crystal; space group; system; method; remark; calculated band gap [eV]; lab value
CaB2Se4; Cccm, no. 66; -; DSH; -; 2.72; -
RuIr3; Pm-3m, no. 221; using the ZrIr3 cell parameters; HSE06; -; 0.00; -
FeMo; P4/nmm, no. 129; -; PBEsol; not the ground state; 0.00; -
Au2GaAsSe4; I-4, no. 82; -; HSE06; -; 0.93; -
wurtzite InP; P6_3mc, no. 186; under +1.5% shear between [0001] and [1-100]; PBEsol; -; 0.64; InP (P63mc): band gap = 1.42 eV (nanostructure, 300 K, photoluminescence)
Li2MoSe4; Fd-3m, no. 227; -; B3PW91; -; 1.46; -
Zr2VCo2Cu; P1, no. 1; -; HSE06; -; 0.00; -
ordered GeSe0.5Te0.5; Cm, no. 8; -1.5% (001) biaxial strain; QSGW; -; 0.61; -
MoSe3; Imma; -; HSE06; -; 0.00; -
Pb2I3Br; P-3m1; -; HSE06; -; 2.25; -
Ni4SnSiO8; F-43m; spins up-up-down-down; HSE06; -; 3.35; -
Mn3Sn2; Pnma, no. 62; -; HSE06; -; 0.00; -
6H-BaRuO3; -; -; PBEsol; -; 0.00; -
LaIrPd; Imma, no. 74; +4.5% (001) biaxial strain; vdW-DF; -; 0.00; -
Ag3SO4F; P-43m, no. 215; -3.6% (001) biaxial strain; TPSS; -; 0.84; -
Ga3Al5PAs7; Pm; +1.6% uniaxial strain along [001]; HSEsol; -; 1.77; -
MnS6F2; C2/m, no. 12; -; PBEsol+DMFT; -; 2.18; -
ordered Hf0.25Ti0.75O2; R-3m, no. 166; -; HSE06; -; 2.90; -
MnNi5; P-62m, no. 189; -; HSE12s; -; 0.00; -
delafossite AgAlO2; R-3m, no. 166; uniaxial [11-20] strain of +1.5%; DSH; -; 3.32; unstrained AgAlO2 (3-layer polytype, R-3m): band gap = 3.2 eV (powder, diffuse reflectance)
Zn4Pd6SnPb; C2/m, no. 12; -; r2SCAN; -; 0.00; -
LiLuNiSi; F-43m; -; TASK; -; 0.88; -
P2S3; Pnma, no. 62; -; HSE06+D3(BJ); -; 1.42; -
W2NbS6; P-6m2, no. 187; -; HSE06+D3(BJ); -; 0.00; -
Nb2RhCu3Al2; P3m1; on the lattice of Hf2RhCu3Al2; optPBE-vdW; -; 0.00; -
Ni3AgSn2Sb; Cm, no. 8; +1.5% (100) biaxial strain; HSE06; -; 0.00; -
ordered Ta0.5Nb0.5W0.5Mo0.5; F-43m, no. 216; uniaxial [001] strain of +2.25%; HISS; -; 0.00; -
TaIr; P4/nmm, no. 129; -; SCAN+rVV10; -; 0.00; -
Al6N5As; R3; -; HSE06; -; 3.27; -
BaHgPb; P63/mmc; -; PBEsol; -; 0.00; -
Al2Te5; Cmc2_1, no. 36; -; HSE06; -; 1.58; -
C2H2N2O; Pnma, no. 62; at 4 GPa; HSE06+D3; -; 5.13; -